Computed values

Mg2Ge2AsP3 [C2]
functional: MACE-MPA-0 (machine-learned potential)
formation energy: -0.31 eV per atom

ZnSe [P3m1]
functional: r²SCAN
remark: without LO-TO splitting
highest zone-center phonon frequency: 246 cm⁻¹
experiment: ZnSe (zincblende, F-43m): highest zone-centre phonon 207 cm⁻¹ (Raman scattering)

MgBeAsH [P3m1, trigonal]
functional: r²SCAN
lowest optical phonon at the zone centre (negative if imaginary): 118.9 cm⁻¹

beryllium monosulfide [F-43m, cubic], with the lattice vectors of BeSe
functional: r²SCAN
remark: without LO-TO splitting
highest zone-center phonon frequency: 424 cm⁻¹

La3GeTe2 [P-3m1]
functional: GGA-PBEsol
lowest optical phonon at the zone centre (negative if imaginary): 70.21 cm⁻¹
resistivity from phonons at 300 K (in the basal plane): 32.94 μΩ cm
resistivity from phonons at 300 K (along c): 30.72 μΩ cm
electron-phonon coupling constant λ: 0.255
electrons' mean free path at 300 K: 8.586 nm

RhAl3 [Pm-3n, cubic]
functional: PET-OMat-S (machine-learned potential)
elastic Debye temperature: 543.9 K

Ta3Nb3As3Sb2P [C2, monoclinic]
functional: PET-OMat-S (machine-learned potential)
transverse speed of sound in a polycrystal: 2.855 km/s
elastic Debye temperature: 356.7 K

ScMo5 [C2/m, monoclinic], -0.75% biaxial strain parallel to (001)
functional: GGA-PBEsol
remark: without LO-TO splitting
highest zone-center phonon frequency: 299 cm⁻¹

In2SeCl4 [I4/mmm, tetragonal]
functional: DFT-LDA
volume: 26.9 Å³ per atom

MoIrGeSi [P4mm, tetragonal]
functional: SG4
computed band gap: 0.00 eV

NbRuNiCu [Pmmm, orthorhombic]
functional: r²SCAN
formation energy: -0.17 eV per atom

ordered W0.375Mo0.625 [P4mm, tetragonal]
functional: PET-MAD-S 1.6 (machine-learned potential)
bulk modulus: 202 GPa

La2NiCu [Amm2, orthorhombic]
functional: SCAN+rVV10
density of states within about 0.2 eV of the Fermi level: 0.896 states/eV per atom
mean Fermi velocity: 3.433 10⁵ m/s

PTe [I4/mmm, tetragonal]
functional: r²SCAN-L
density of states within about 0.2 eV of the Fermi level: 0.399 states/eV per atom
mean Fermi velocity: 10.02 10⁵ m/s

CaAgSI [R-3m, rhombohedral]
functional: PET-OMat-S+D3(BJ) (machine-learned potential)
volume: 26.5 Å³ per atom

Ba2SrSc [P4mm, tetragonal]
functional: optB88-vdW
remark: doubtful
mean Fermi velocity: 1.986 10⁵ m/s